First-principles data

formula; symmetry; system; method; remark; volume [Å³/atom]; expt.
MgSiO3 post-perovskite; -; -; rigid-ion Morse (force field); -; 8.7; MgSiO3 (Pbca): volume = 10.39 Å³/atom (diffraction)
Sc5SbBi4; Immm, orthorhombic; -; hybrid DFT (HSE06); -; 26.6; -
GaRhF6; R-3, rhombohedral; -; WC; -; 11.9; -
Ni3GaSi2; P6/mmm, hexagonal; -; DFT (PBEsol); -; 12.9; -
Sr2MgAl3; Cm; -; DFT (PBEsol); -; 26.0; Sr2MgAl3 (P63/mmc): volume = 29.69 Å³/atom (293 K, diffraction)
SrRu2SiAs; I4mm, tetragonal; -; DFT (PBEsol); doubtful: it relaxed to a cell whose proportions differ from the given one's by over 8%; 18.1; -
η-Ti3N2; R-3m, rhombohedral; at 5 GPa; DFT-LDA; -; 10.5; -
LuInC3N6; R3, rhombohedral; -; TPSSh; -; 14.5; -